r2SCAN meta-GGA gives Ti2ReRu (#123) a ΔHf of -0.64 eV atom⁻¹.
an estimate of Ce³⁺'s light (PBEsol ΔSCF and a learned potential's force constants) gives Li2BaS2 (P-3m1) an estimated Stokes shift of the Ce³⁺ emission of 0.26 eV and an estimated bandwidth of each component of the Ce³⁺ emission doublet at 300 K of 200 meV.
r2SCAN with independent particles and HSEsol's gap, at long wavelengths gives PbMg8Hg8Cd15Se32 (#81) (gap: own, wavelength: 589, thickness: 500) an independent-particle refractive index in the long-wavelength limit of 2.53 and a Δn(ω→0) in the IPA of 0.002.
r2SCAN meta-GGA gives Na3Ge3Mo2O12 (Ia-3d) a deinsertion voltage for the most easily removed sodium atom of 2.76 V, a V(pristine) − V(with one vacancy) for the most weakly bound Na atom of 2.9 Å³, a binding energy Eb of the least strongly bound sodium atom of 2.76 eV and a M_tot(cell with one Na atom removed) − M_tot(pristine cell) of -1 μ_B.
r2SCAN+rVV10 gives the (0001) surface of NiZr2Te4 (P-3m1) a surface energy γ of 0.19 J/m2.
r2SCANh predicts that gamma-TaON has a magnetization M of 0.00 Bohr magnetons per atom.
r2SCAN meta-GGA gives a (01-18) slab of Na2Mg(CO3)2 (#148) a surface energy γ of 0.43 J/m2.
r2SCAN meta-GGA gives Rb2Sb4S7 (#14) a volume of 29.5 Å^3/atom. Measurements on Rb2Sb4S7 (P21/c) find a volume of 28.39 Å³/atom (diffraction).
r2SCAN+rVV10 predicts that the (110) surface of RuCd3In8Sn4As16 (I-4m2) has a surface energy γ of 0.89 J/m2.
r2SCAN meta-GGA gives ZrV2N (#129) a calculated band-gap energy of 0.00 eV.
the study of adsorption in HSE06 (starting from r2SCAN's structures) gives the (110) surface of PrMnO4 (P21/c) (slab: large) an E_ads of OH (HSE06) of 2.134 eV.
BEEF-vdW, on RPBE's structures predicts that a (010) slab of YTl2 (#65) has a BEEF-vdW oxygen adsorption energy E_ads of -2.79 eV.
r2SCAN meta-GGA gives Re2N (#194) a ΔHf of -0.05 eV atom⁻¹. In the lab, Re2N (phase not stated) shows a formation enthalpy of 1 kcal/mol, or 0.0145 eV/atom (298 K).
r2SCAN meta-GGA predicts that a neutral Va_O center in TiGeO4 (#65) (remark: unsure) has a net moment change per monovacancy (ΔM_vac) of 0.00 μ_B.
HSE06 hybrid DFT gives SrCu2O2 (I41/amd) a calculated smallest direct gap of 3.19 eV. In experiments on SrCu2O2 (I41/amd), the band gap is 3.2 eV (p-type).
r2SCAN meta-GGA gives WFeB (#62) a maximum local moment m_max of 1.99 μ_B, a magnetic polarization J of 0.00 T, an unsigned degree of spin polarisation at EF of 0.00 % and a ferromagnetic stabilization energy relative to the lowest competing magnetic order of -64 meV per magnetic atom. In experiments on it, the ordered moment is 0.8 μB (for Fe, 8 K, neutron powder diffraction).